Ba2IrZnN (space group P4/mmm), +1% uniaxial strain along [110] by rev-vdW-DF2 (remark: without LO-TO splitting) → highest zone-center phonon 785 cm-1
2H-niobium disulfide, +2.4% biaxial strain parallel to (0001), zero out-of-plane strain by r²SCAN+D3(BJ) (remark: without LO-TO splitting) → highest zone-center phonon 383 cm-1 [lab value: unstrained NbS2 (3-layer polytype, R3m): highest zone-centre phonon = 450 cm⁻¹ (Raman spectroscopy)]
RbAg3Te2 (space group P-3m1, No. 164), +1.6% biaxial strain parallel to (0001), zero out-of-plane strain by PBEsol (remark: without LO-TO splitting) → highest zone-center phonon 226 cm-1
SO2 (sulfur dioxide) (space group P2_12_12_1, No. 19) by HSE06+D3(BJ) (remark: without LO-TO splitting) → highest zone-center phonon 1391 cm-1 [lab value: SO2 (Aea2): highest zone-centre phonon = 1322 cm⁻¹ (infrared absorption)]
MgInGa4O8 (space group F-43m) by HSE06 (remark: without LO-TO splitting) → highest zone-center phonon 653 cm-1
RbK2AgO2 (space group I4/mmm, No. 139) by PBEsol (remark: without LO-TO splitting) → highest zone-center phonon 525 cm-1
SrPdAs (space group P6_3/mmc, No. 194) by r²SCAN (remark: without LO-TO splitting) → highest zone-center phonon 223 cm-1
RaSrBr4 (space group R-3m, No. 166) by PET-MAD-S 1.6+D3(BJ) (machine-learned potential) (remark: without LO-TO splitting) → highest zone-center phonon 116 cm-1
RbCaBr3 (space group Pm-3m) by optB88-vdW (remark: without LO-TO splitting) → highest zone-center phonon 221 cm-1
TiTaGaC (space group P-3m1), on the lattice of HfTaGaC by HSE06 (remark: without LO-TO splitting) → highest zone-center phonon 644 cm-1
SnTeS4 (space group P2/m) by rVV10 (remark: without LO-TO splitting) → highest zone-center phonon 301 cm-1
ScGa2N3 (space group Imm2) by PBEsol (remark: without LO-TO splitting) → highest zone-center phonon 635 cm-1